Calculated properties

Crystal & Symmetry & System & Method & Remark & Result & observed \\
\hline
KPF₆ & R3̄, No. 148 & - & r²SCAN & - & density 2.95 g/cm³; energy above competing phases -194 meV/atom; cohesive energy 4.21 eV/atom & KPF6 (α, cubic, Pa-3): density 2.591 g/cm³ \\
YBC & Cmcm, No. 63 & - & r²SCAN & - & volume 13.0 Å³/atom & - \\
Ca₂N & R3̄m, No. 166 & - & r²SCAN & - & volume 24.0 Å³/atom & volume 24.02 Å³/atom (298 K, diffraction) \\
SrMgSi & Pnma, No. 62 & - & r²SCAN & - & volume 25.4 Å³/atom & - \\
Rb2AuI & Fm-3m & - & HSE & - & calculated least direct gap 3.36 eV & - \\
LaCuSiS₄ & Ama2, No. 40 & - & r²SCAN & - & density 3.96 g/cm³; energy above competing phases 17 meV/atom; cohesive energy 4.81 eV/atom & - \\
gamma-MoC & P6̄m2, No. 187 & - & r²SCAN & - & density 8.67 g/cm³; energy above competing phases -60 meV/atom; cohesive energy 6.78 eV/atom; states at Fermi level 0.19 per eV per atom & density 8.65 g/cm³ (γ, hexagonal) \\
CuTe & P21/c & - & r2SCAN+rVV10 & - & net moment 0.00 μB/atom & - \\
PuOF₂ & Cmc2₁, No. 36 & - & r2SCAN+rVV10 & - & calculated band gap 1.46 eV & - \\
B₂SeS₂ & P2₁/m, No. 11 & - & HSE & - & calculated band gap 2.35 eV & - \\
Bi4MnTe4 & R-3m & - & r2SCAN+rVV10 & - & energy of formation -0.26 eV/atom & - \\
YNbCo₄Sn₂ & P4/mmm, No. 123 & - & r²SCAN & - & density 8.74 g/cm³; energy above competing phases 96 meV/atom; cohesive energy 4.73 eV/atom; states at Fermi level 0.18 per eV per atom & - \\
CaPbTi₂O₆ & P4mm, No. 99 & - & r²SCAN & - & volume 12.3 Å³/atom & - \\
Sc2MgAu4Al2 & Amm2 & no spin & r²SCAN & - & volume 18.3 Å³/atom & - \\
ScVNi₂Sb₂ & R3m, No. 160 & - & r²SCAN & - & density 7.08 g/cm³; cohesive energy 4.44 eV/atom; states at Fermi level 0.437 per eV per atom & - \\
AgTaB₂O₆ & Pmn2₁, No. 31 & - & r²SCAN & - & shear modulus 26.6 GPa; Young's modulus 66 GPa & - \\
WNi₃C & Pm3̄m, No. 221 & - & GGA-PBE & - & volume 11.1 Å³/atom & - \\
ScIr3B2 & P6/mmm & - & r²SCAN & - & energy of formation -0.69 eV/atom & - \\
Zr2Cu3Al & P63/mmc & - & r²SCAN & - & volume 15.7 Å³/atom & - \\
Mn₂PdPt & Pmmm, No. 47 & - & r²SCAN & - & energy of formation -0.66 eV/atom & - \\
Na₂SrGeSe₄ & I4̄2m, No. 121 & - & HSE & - & calculated band gap 2.65 eV & - \\
W₂CrB₆ & Cmcm, No. 63 & - & r²SCAN & - & shear modulus 253.3 GPa; Young's modulus 595 GPa & - \\
Mn₂Ni₂GeAs & P4̄m2, No. 115 & - & r²SCAN & - & net moment 1.21 μB/atom & - \\
CrP₂O₇ & P2₁, No. 4 & - & r²SCAN & - & largest atomic moment 1.71 μB; magnetisation 0.19 T; lead of parallel spins over the best other order 5 meV per magnetic atom & - \\
VRe₂O₉ & Cmc2₁, No. 36 & - & r²SCAN & - & strongest hopping in the frontier d bands 0.127 eV; spread of the frontier d orbitals' levels 0.00 eV; width of the frontier d band 0.55 eV; dimensions in which the strong hoppings join the ions 1 & - \\
ZnIr₂Se₄ & Fd3̄m, No. 227 & - & HSE & - & calculated least direct gap 1.69 eV & - \\
Mg₂PtZnIn₂ & F222, No. 22 & - & GGA-PBE & - & density 7.42 g/cm³; energy above competing phases 28 meV/atom; cohesive energy 2.71 eV/atom; states at Fermi level 0.32 per eV per atom & - \\
LiI & Im3̄, No. 204 & - & HSE & - & calculated least direct gap 5.49 eV; density 1.24 g/cm³; energy above competing phases 137 meV/atom & LiI (Fm-3m): density 4.08 g/cm³ (theoretical density); LiI (NaCl structure, Fm-3m): band gap 6.1 eV \\
KNi2TeSe & I4mm & - & r²SCAN & the magnetic order is undecided & largest atomic moment 0.78 μB; magnetisation 0.19 T; size of the spin polarisation at Fermi level 38 %; lead of parallel spins over the best other order 3 meV per magnetic atom & - \\
La₅NiPb₃ & P6₃/mcm, No. 193 & - & r²SCAN & - & volume 32.2 Å³/atom & - \\
berlinite (AlPO4) & P3121 & - & r²SCAN & - & calculated least direct gap 6.62 eV & - \\
CsMnMoCl₆ & F4̄3m, No. 216 & - & GGA-PBE & - & density 3.26 g/cm³; energy above competing phases 146 meV/atom; cohesive energy 3.31 eV/atom & - \\